Calculated properties

C$_\text{i}$[0] in vanadium phosphide (V$_{3}$P) [I$\bar{4}$] (32-atom supercell, elemental reference states) was studied in vdW-DF2 (remark: doubtful: it includes the strain energy of another functional's geometry), where its defect formation enthalpy ΔH$_{f}$ equals 1.80 eV.
Within HSE12s, Pt$_\text{Ag}$ in silver cadmium gallium sulfide (AgCd$_{2}$GaS$_{4}$) [Pmn2$_{1}$] (sublattice concentration 1/4) is found to have a calculated largest spacing between adjacent energy levels near the Fermi level of 1.491 eV, a calculated electronic gap between occupied and empty levels of 1.491 eV, a M$_{tot}$ per cell of 1 μ_B and a maximum local spin moment of 0.591 μ_B. In the lab, undoped AgCd2GaS4 (Pmn21) shows a band gap of 2.15 eV (300 K).
Y$_{2}$SiGe$_{2}$ [C2/m] was studied in vdW-DF-cx (remark: doubtful: it includes the strain energy of another functional's geometry), where its E$_{mix}$ (ref. Y$_{2}$Ge$_{3}$ and Y$_{2}$Si$_{3}$, both Immm) equals 17.97 meV atom⁻¹.
Within LDA, SnGe7 [Imm2] is found to have an electronic density of states near the Fermi level (within about 0.4 eV) of 0.088 states/eV per atom.